DFT results

PbHgSe2 in P3m1
functional: r2SCAN meta-GGA
optical dielectric constant calculated with r2SCAN: 11.99

BP in P63mc
functional: r2SCAN meta-GGA
optical dielectric constant calculated with r2SCAN: 8.82
expt.: BP (zinc-blende, F-43m): electronic permittivity 8.2

CuAu-type In0.5Ga0.5P
functional: r2SCAN meta-GGA
optical dielectric constant calculated with r2SCAN: 9.57

Al5BO5 in R3
functional: r2SCAN meta-GGA
optical dielectric constant calculated with r2SCAN: 3.61

silver thioarsenate in Pmn21
functional: r2SCAN meta-GGA
optical dielectric constant calculated with r2SCAN: 7.45

La4Tl8K4SeS11 in Pm
functional: r2SCAN meta-GGA
optical dielectric constant calculated with r2SCAN: 5.76

delafossite cuprous aluminate in R-3m
functional: r2SCAN meta-GGA
optical dielectric constant calculated with r2SCAN: 5.25
expt.: electronic permittivity 3.6 (single crystal, along c, refractive index from interference fringes)

Sr2ZrTiB4O12 in R-3
functional: r2SCAN meta-GGA
optical dielectric constant calculated with r2SCAN: 3.46

hexagonal yttrium orthoaluminate in P63/mmc
functional: r2SCAN meta-GGA
optical dielectric constant calculated with r2SCAN: 3.54
expt.: YAlO3 (orthorhombic distorted perovskite (Pbnm), Pnma): electronic permittivity 3.7 (single crystal, along c, 300 K, spectroscopic ellipsometry)

Cs2LiVO4 in I-4
functional: r2SCAN meta-GGA
optical dielectric constant calculated with r2SCAN: 3.12

calcium tellurite in P63mc
functional: r2SCAN meta-GGA
optical dielectric constant calculated with r2SCAN: 3.01

Ga4Si2As2TeSe3 in P3m1
functional: r2SCAN meta-GGA
optical dielectric constant calculated with r2SCAN: 8.56

chalcopyrite magnesium silicon nitride
functional: r2SCAN meta-GGA
optical dielectric constant calculated with r2SCAN: 4.16

Sr3BaCs4As4O12 in P1
functional: r2SCAN meta-GGA
optical dielectric constant calculated with r2SCAN: 3.01

silicon carbide in Pnnm
functional: r2SCAN meta-GGA
optical dielectric constant calculated with r2SCAN: 6.56
expt.: SiC (α): electronic permittivity 6.7 (from n squared)

aluminum arsenate in P3221
functional: r2SCAN meta-GGA
optical dielectric constant calculated with r2SCAN: 2.56

Pt8Y8O27 in Cm
functional: r2SCAN meta-GGA
optical dielectric constant calculated with r2SCAN: 7.10

platinum disulfide in R-3m
functional: r2SCAN meta-GGA
optical dielectric constant calculated with r2SCAN: 11.13

MgK6Br6Cl2 in Fm-3m
functional: r2SCAN meta-GGA
optical dielectric constant calculated with r2SCAN: 2.37

BeI2 in Pna21
functional: r2SCAN meta-GGA
optical dielectric constant calculated with r2SCAN: 3.89

LiNbO2 in P63/mmc
functional: r2SCAN meta-GGA
optical dielectric constant calculated with r2SCAN: 8.27

FeWSi in F-43m
functional: r2SCAN meta-GGA
optical dielectric constant calculated with r2SCAN: 25.83

Ge4Si5O18 in C2
functional: r2SCAN meta-GGA
optical dielectric constant calculated with r2SCAN: 2.62

lithium strontium vanadate in I-4
functional: r2SCAN meta-GGA
optical dielectric constant calculated with r2SCAN: 3.25